Calculated properties

La2PdZnAs2O2 (P-4m2) was studied in r²SCAN, where its formation energy from the elements equals -2.03 eV atom⁻¹.
In the lab, OsSb2 (Pnnm) shows a formation enthalpy of -22.2 kJ/mol (powder, high-temperature direct synthesis calorimetry). OsSb2 (Pnnm) was studied in BLYP (remark: doubtful: it includes the strain energy of another functional's geometry), where its formation energy from the elements equals 0.21 eV atom⁻¹.
CsZnAs (#12) was studied in r2SCAN+D3(BJ), where its formation energy from the elements equals -0.54 eV atom⁻¹.
W₂NbC₂Si (#38) was studied in MACE-MPA-0 (machine-learned potential), where its formation energy from the elements equals -0.02 eV atom⁻¹.
AsPO₄ (#63) was studied in OFR2, where its formation energy from the elements equals -1.63 eV atom⁻¹.
Within optB88-vdW, GaGe (#8) (remark: doubtful: it includes the strain energy of another functional's geometry) is found to have a formation energy from the elements of 0.13 eV atom⁻¹.
Within vdW-DF2, W₈NbMo (#2) is found to have a formation energy from the elements of -0.03 eV atom⁻¹.
Within BLYP, YPt₅ (#216) is found to have a formation energy from the elements of -0.69 eV atom⁻¹.
TiCuAl₆ (#123) was studied in LDA (remark: doubtful: it includes the strain energy of another functional's geometry), where its formation energy from the elements equals -0.18 eV atom⁻¹.
Within GGA-PBEsol, BaPtTlSn₂ (#44) is found to have a formation energy from the elements of -0.61 eV atom⁻¹.
ZnAl2GeO6 (P-3m1) was studied in RPA@r2SCAN, where its formation energy from the elements equals -2.40 eV atom⁻¹.
Sr₃CaS₃O (#123) was studied in rSCAN, where its formation energy from the elements equals -2.41 eV atom⁻¹.
LiBeAs (#186) was studied in GGA-PBEsol, where its formation energy from the elements equals -0.47 eV atom⁻¹.
Within SevenNet-0 (machine-learned potential), KSeO₂H (#11) is found to have a formation energy from the elements of -0.94 eV atom⁻¹.
Ba₄Cl₃FAt₄ (#121) was studied in PET-MAD-S 1.6+D3(BJ) (machine-learned potential), where its formation energy from the elements equals -2.66 eV atom⁻¹.
Within optB86b-vdW, MgK₂ZnF₆ (#225) (remark: doubtful: it includes the strain energy of another functional's geometry) is found to have a formation energy from the elements of -3.09 eV atom⁻¹.
Within MS-PBEl, tetragonal SrCuO₂ is found to have a formation energy from the elements of -1.67 eV atom⁻¹.
Within GGA-PBEsol, MgCd₃Zn₂Se₆ (#156) is found to have a formation energy from the elements of -0.69 eV atom⁻¹.
TiWInC (#187) was studied in r²SCAN, where its formation energy from the elements equals -0.40 eV atom⁻¹.
Within SevenNet-0+D3(BJ) (machine-learned potential), SrCaMgTeO6 (Cm) is found to have a formation energy from the elements of -2.46 eV atom⁻¹.
Within PBEsol+D3(BJ), Na2LiO3 (Cm) (remark: doubtful: it includes the strain energy of another functional's geometry) is found to have a formation energy from the elements of -1.21 eV atom⁻¹.
Within vdW-DF-cx, InB4N2As3 (R3m) (remark: doubtful: it includes the strain energy of another functional's geometry) is found to have a formation energy from the elements of 0.09 eV atom⁻¹.
Within optB88-vdW, Ba₂CdH₆ (#225) is found to have a formation energy from the elements of -0.48 eV atom⁻¹.
Within BEEF-vdW, Ga₂CO (#166) is found to have a formation energy from the elements of -0.35 eV atom⁻¹.